Q: What does DFT (PBEsol) give for CoNiGeSi(001) (P2<sub>1</sub>, #4) (13.6 Å film)?
A: The WF is 4.6 eV.

Task: estimate the RPBE result for Cl substituting for B in MgBC (P-6m2) (25% Cl) (remark: doubtful: the average over energy may be far from the value at the Fermi level itself, and can even change the other way).
Answer: density of electronic states g(E) within roughly 0.4 eV on either side of the Fermi level 0.005 states/eV per atom

Task: estimate the DFT (PBE) result for V<sub>Hf</sub> (q = 0) (site 3 of 3) in ordered Hf<sub>0.75</sub>Zr<sub>0.25</sub> (Pmm2, #25) (32-atom cell).
Answer: density of electronic states g(E) within roughly 0.4 eV on either side of the Fermi level 0.892 states/eV per atom

Q: What does r2SCAN meta-GGA give for Ta2PbSiGe4 (P-42m)?
A: The density of electronic states g(E) within roughly 0.4 eV on either side of the Fermi level is 0.562 states/eV per atom.

Q: What does DFT (PBEsol) give for a sheet of SiGe3H?
A: The E<sub>vac</sub> − E<sub>CBM</sub> is 4.0 eV.

Task: estimate the DFT (PBEsol) result for α-iron.
Answer: volume per atom 11 Å³/atom
Measurements on Fe (Im-3m) find a volume of 11.78 Å³/atom (diffraction).

Q: What does PET-OMAD-S (machine-learned potential) give for P<sub>S</sub> in ordered Ta<sub>2</sub>Se<sub>0.5</sub>S<sub>0.5</sub> (P4mm, #99) (1 in 4)?
A: The substitution energy E<sub>sub</sub> is 0.6 eV.

Task: estimate the PBE+D3(BJ) result for As substituting for S in Be5O4S (R3m) (1 in 4) (remark: doubtful).
Answer: total spin moment per cell 0.000 Bohr magnetons and maximum site-projected spin moment 0.000 Bohr magnetons

Q: What does SCAN give for V<sub>Ti</sub> (q = 0) in BaCaTi<sub>2</sub>O<sub>6</sub> (Amm2, #38) (30-atom cell, from the pure elements) (remark: doubtful: it includes the strain energy of another functional's geometry)?
A: The ΔE<sub>f</sub> is 12.8 eV.

Task: estimate the LDA (VWN) result for O1-nickel dioxide (P-3m1, #164).
Answer: calculated E<sub>gap</sub> 0.6 eV

Task: estimate the DFT-LDA result for ordered Mg<sub>0.5</sub>Cd<sub>0.5</sub>Te(11-20) (P3m1, #156) (9.1 Å film).
Answer: calculated minimum direct band gap 1.995 eV

Q: What does DFT (PBE) give for beta-sodium thioantimonate?
A: The volume per atom is 24 Å³/atom.
In the lab, Na3SbS4 (P-421c) shows a volume of 23.39 Å³/atom (diffraction).

Q: What does PET-MAD-S 1.6 (machine-learned potential) give for WGeSi(110) (I4mm, #107) (11.5 Å film)?
A: The γ<sub>surf</sub> is 1.7 J/m2.

Q: What does DFT (PBE) give for Zn<sub>2</sub>InAl<sub>2</sub>GaO<sub>8</sub> (Cm, #8)?
A: The volume per atom is 11 Å³/atom.

Task: estimate the r2SCAN meta-GGA result for V<sub>In</sub> (q = 0) in Sc<sub>2</sub>InN<sub>3</sub> (P-3m1, #164) (48-atom cell).
Answer: average outward breathing displacement of the defect's nearest neighbours 0.102 Å and maximum host-atom displacement 0.112 Å

Task: estimate the DFT (PBEsol) result for a sheet of BiSb3Se6.
Answer: E<sub>vac</sub> − E<sub>CBM</sub> 5.0 eV